DFT results

formula	space group	case	functional	volume [Å³/atom]	measured
orthorhombic BiMoTi$_2$Zr$_4$	No. 38	-	GGA-PBEsol	20.1	-
Gd5Ga2P	Amm2	-	PBE+U	26.1	-
trigonal Sn$_9$Si$_2$C	No. 156	-0.8% [1$\bar{1}$00] uniaxial strain	GGA-PBEsol	28.7	-
monoclinic Nb$_2$Ca$_2$O$_7$	No. 12	(001)-plane biaxial strain: -1%	MACE-MPA-0 (machine-learned potential)	16.5	unstrained Nb2Ca2O7 (Pna21): volume 12.73 Å³/atom (293 K, diffraction)
rhombohedral Zr$_2$SnSrO$_6$	No. 146	-	GGA-PBEsol	15.4	-
cubic Cu$_3$La$_3$Sb$_4$	No. 220	P = 2 GPa	PET-OMAD-S (machine-learned potential)	22.7	-
monoclinic Ag$_5$Si$_3$	No. 12	-	r²SCAN	17.3	-
trigonal ordered WSe$_{1.25}$Te$_{0.75}$	No. 156	-	LDA	21.1	-
rhombohedral Ni$_5$PdTe$_6$Se$_2$	No. 160	P = 1.5 GPa	r²SCAN	20.8	-
monoclinic Ni$_3$ZrGe$_2$Si$_2$	No. 6	-	MACE-MPA-0 (machine-learned potential)	14.8	-
Ni3Sn-type InNi$_3$	-	-	GGA-PBEsol	12.5	-
orthorhombic HfSi$_2$O$_6$	No. 21	-	r²SCAN	16.8	-
Ca2UAs2O10	C2/m	-	r²SCAN	13.8	-
monoclinic MnCrSe$_4$	No. 12	-	rev-vdW-DF2	20.0	-
Li2CaGe	Fm-3m	-	GGA-PBEsol	17.5	-
hexagonal ZrTaCSn	No. 186	-	r²SCAN	16.7	-
VNiSi	Pnma	+2.4% uniaxial strain along [001]	MACE-MPA-0 (machine-learned potential)	12.3	-
orthorhombic tridymite (SiO$_2$)	No. 20	-	PET-OMat-S (machine-learned potential)	15.6	volume 15.08 Å³/atom (diffraction)
tetragonal USiS	No. 129	-	HSEsol	19.4	volume 19.59 Å³/atom (diffraction)
hexagonal AlTa$_{12}$Si$_5$C$_6$	No. 189	-	PET-OMAD-S (machine-learned potential)	13.6	-
Cs2TlInCl6	P4/mmm	-	GGA-PBEsol	32.3	-
monoclinic Co$_3$FeSi$_2$	No. 12	P = 5 GPa	GGA-PBEsol	10.3	-
AlCo	Pnma	-	PET-OMat-S (machine-learned potential)	12.1	-
orthorhombic Sc$_2$SbSe	No. 59	-	optB88-vdW	23.6	-
rhombohedral GaZn$_3$Y$_4$	No. 166	P = 3 GPa	SevenNet-0 (machine-learned potential)	22.0	-
rhombohedral Mo$_3$Cr$_3$Si$_2$	No. 148	P = 7.5 GPa	OFR2	12.5	-
Li2MgSnS4	I-4	-	LDA	21.4	-
monoclinic ordered Zr$_{0.6}$Ti$_{0.4}$Se$_2$	No. 12	-	r2SCAN+D3(BJ)	24.2	-
monoclinic C$_6$HF$_5$O	No. 9	-	r2SCAN+D3(BJ)-ATM	11.1	volume 12.02 Å³/atom (292 K, diffraction)
triclinic C$_4$H$_5$N$_3$Se	No. 2	-	r2SCAN+D3(BJ)	10.8	-
rhombohedral GeTiSe$_3$	No. 148	P = 3 GPa	rev-vdW-DF2	21.2	-
hexagonal ordered Hf$_{0.5}$Zr$_{0.5}$C	No. 187	-	GGA-PBEsol	12.5	-